DFT results

Q: What does r2SCAN give for the Pd-Rh-Ni compound Pd$_2$Rh$_2$Ni (space group Cm)?
A: The average bond length from Rh to its 12 closest atoms is 2.697 Å and the average bond length from Pd to its 12 closest atoms is 2.706 Å.

Task: estimate the r2SCAN result for the (1 0 0) surface plane of SrCuGaSi$_2$ (strontium copper gallium silicide) (space group I$\bar{4}$m2) (6.4 Å film).
Answer: E$_{surf}$ 0.82 J/m^2

Q: What does r2SCAN give for Pb$_2$SeTe (space group Pmn2$_1$)?
A: The formation energy per atom is -0.58 eV per atom.

Q: What does HSE06 give for a neutral Sr vacancy (V$_{Sr}$) in BaSr$_2$S$_3$ (barium strontium sulfide) (space group P$\bar{3}$m1) (24-atom cell, from the pure elements) (remark: doubtful: it includes the strain energy of another functional's geometry)?
A: The E$_f$ is 8.55 eV.

Q: What does HSE06 give for a substitutional B impurity at the O site (B$_{O}$) in cubic magnesium dioxide (12.5% B)?
A: The calculated largest spacing between adjacent energy levels near the Fermi level is 2.041 eV, the calculated E$_{LUMO}$ − E$_{HOMO}$ is 2.041 eV, the total spin magnetic moment of the cell is 1 Bohr magnetons and the max. atomic spin moment m$_s$ is 0.288 Bohr magnetons.
Measurements on MgO2 (Pa-3) find an optical gap of 4.41 eV (nanostructure, UV-Vis absorption).

Q: What does LDA give for a neutral Sn vacancy (V$_{Sn}$) (next to 6 Cu and 2 Ni) in Ag-Cu-Ni-Sn compound AgCuNiSn (space group R$\bar{3}$m) (32-atom cell, from the pure elements) (remark: doubtful: it includes the strain energy of another functional's geometry)?
A: The E$_f$ is 1.10 eV.

Task: estimate the HSE06 result for the (10-10) surface of ScCu3Ga2 (space group P63/mmc) (10.7 Å film).
Answer: calculated band gap E$_g$ 0.00 eV

Q: What does optB88-vdW give for the (1 0 1) surface plane of Mg-Zr-Ag compound MgZrAg (space group P4/nmm) (12.6 Å film)?
A: The workfunction is 3.06 eV.

Task: estimate the HSE06 result for a neutral Au-on-Co antisite (Au$_{Co}$) in AuCoO$_2$ (gold cobalt oxide) (space group R$\bar{3}$m) (28-atom cell, from the pure elements) (remark: doubtful: it includes the strain energy of another functional's geometry).
Answer: E$_f$ 7.18 eV

Q: What does r2SCAN give for LiNi$_2$Si (lithium nickel silicide) (space group Fm$\bar{3}$m)?
A: The average volume per atom is 10.3 Å3/atom.

Task: estimate the LDA result for Os substituting for Ir in IrAs3 (space group Im-3) (1 in 8).
Answer: calculated E$_{LUMO}$ − E$_{HOMO}$ 0.000 eV

Task: estimate the HSE06 result for Nb$_4$CrSi$_3$ (niobium chromium silicide) (space group I4/mcm).
Answer: calculated band gap E$_g$ 0.00 eV

Task: estimate the r2SCAN+rVV10 result for a sheet of Ge2O3 (space group R-3) (2 layers).
Answer: E$_{vac}$ − E$_{CBM}$ 2.45 eV

Q: What does r2SCAN give for the (10$\bar{1}$0) surface plane of PtAs (platinum arsenide) (space group P6$_3$/mmc) (10.1 Å film)?
A: The calculated band gap E$_g$ is 0.00 eV.

Task: estimate the SevenNet-l3i5 (machine-learned potential) result for Br substituting for S (next to 2 Ca and 4 Sn) in CaSn3S4 (space group Cmmm) (1 in 16) (remark: doubtful: the cells may differ in a second way, such as a distortion that only some of them made, so their differences needn't come from the stated change).
Answer: ΔE$_{sub}$ -0.15 eV

Q: What does PBEsol give for a thin (100)-oriented layer of Pd-Au compound Pd$_8$Au$_3$ (about 8 Å thick ({510} on the underlying cubic axes), with Ni for the outermost Pd)?
A: The average nearest-neighbor distance is 2.651 Å, the separation of the outermost nuclei along the surface normal is 7.280 Å and the first-neighbor distance from a substitutional site to the film's host atoms is 2.422 Å.

Q: What does optB86b-vdW give for Zr3NbC2N2 (space group R-3m)?
A: The density of electronic states g(E) within roughly 0.4 eV on either side of the Fermi level is 0.317 states/eV per atom.

Task: estimate the r2SCAN result for a neutral Nb interstitial (Nb$_{i}$) in Hf$_2$Zr$_2$NbS$_{10}$ (hafnium zirconium niobium sulfide) (space group P$\bar{3}$m1) (45-atom cell).
Answer: density of electronic states g(E) within roughly 0.4 eV on either side of the Fermi level 0.354 states/eV per atom

Q: What does PBEsol give for the (1 0 0) surface plane of Ag-Cu compound AgCu$_3$ (space group P4/nmm) (4.1 Å film)?
A: The E$_{surf}$ is 1.63 J/m^2.

Task: estimate the HSE06 result for Cl substituting for Se (site 4 of 4) in KLaGeSe4 (space group P21) (1 in 16).
Answer: calculated largest spacing between adjacent energy levels near the Fermi level 1.803 eV and calculated E$_{LUMO}$ − E$_{HOMO}$ 0.000 eV

Q: What does PET-OMAD-S (machine-learned potential) give for Sn$_6$Se$_5$ (tin selenide) (space group C2/m)?
A: The Voigt–Reuss–Hill shear modulus is 12.70 GPa, the isotropic Young's modulus in the Voigt–Reuss–Hill (VRH) scheme is 34.08 GPa, the frequency of the highest optical mode at Γ in the computed cell is 143.4 1/cm, the ν$_{VRH}$ is 0.342, the v$_L$ (polycrystal) is 2.874 km s⁻¹ and the isotropic aggregate V$_S$ is 1.409 km s⁻¹.

Task: estimate the r2SCAN result for the (11$\bar{2}$0) surface plane of SnNb$_4$C$_2$S (space group P$\bar{6}$m2) (4.9 Å film).
Answer: density of electronic states g(E) within roughly 0.2 eV on either side of the Fermi level 0.524 states/eV per atom

Task: estimate the r2SCAN result for Sn substituting for Sb (site 3 of 3) in Ga7AsSb6 (space group Imm2) (1 in 12).
Answer: ΔE$_{sub}$ 0.80 eV

Task: estimate the PBEsol result for Rb$_2$KNb$_3$O$_9$ (rubidium potassium niobium oxide) (space group P3m1) (remark: doubtful).
Answer: hole conductivity effective mass (directional harmonic mean) 1.685 m_e

Q: What does r2SCAN give for the Mg-In-Bi compound Mg$_2$InBi (space group P4/mmm)?
A: The density of electronic states g(E) within roughly 0.4 eV on either side of the Fermi level is 0.351 states/eV per atom.

Task: estimate the MS-PBEl result for the (11$\bar{2}$0) surface plane of Y$_2$TeS (space group R3m) (4.0 Å film).
Answer: workfunction 3.26 eV

Task: estimate the r2SCAN result for CaMgLa4Se2S4 (space group Pm).
Answer: average volume per atom 24.9 Å3/atom

Task: estimate the MACE-MPA-0 (machine-learned potential) result for Ni$_4$Pt$_2$Pd$_2$Si$_3$Ge (space group Pm).
Answer: isotropic aggregate V$_S$ 1.866 km s⁻¹ and Debye temperature Θ$_D$ from the average sound velocity 266.7 K

Task: estimate the PET-OMat-S (machine-learned potential) result for the (10$\bar{1}$0) surface plane of U-Pt compound UPt$_3$ (space group P6$_3$/mmc) (9.8 Å film).
Answer: E$_{surf}$ 1.58 J/m^2

Q: What does HSEsol give for MgPt2Ga (space group P4/mmm)?
A: The density of electronic states g(E) within roughly 0.4 eV on either side of the Fermi level is 0.184 states/eV per atom.

Task: estimate the r2SCAN result for the (1 0 0) surface plane of Sc$_4$GeO$_8$ (space group C2/m) (10.1 Å film).
Answer: ionization energy 8.58 eV

Q: What does PBEsol give for a neutral Sb vacancy (V$_{Sb}$) in La$_5$Pb$_3$Sb (lanthanum lead antimonide) (space group P6$_3$/mcm) (36-atom cell)?
A: The density of electronic states g(E) within roughly 0.4 eV on either side of the Fermi level is 1.000 states/eV per atom.